How well do first-principles methods describe C6H12MnN8O2 (C2/c)?

Volume. Calculations give 9.45 Å³/atom with r²SCAN+rVV10. Experiment gives 10.11 Å³/atom (99 K, diffraction).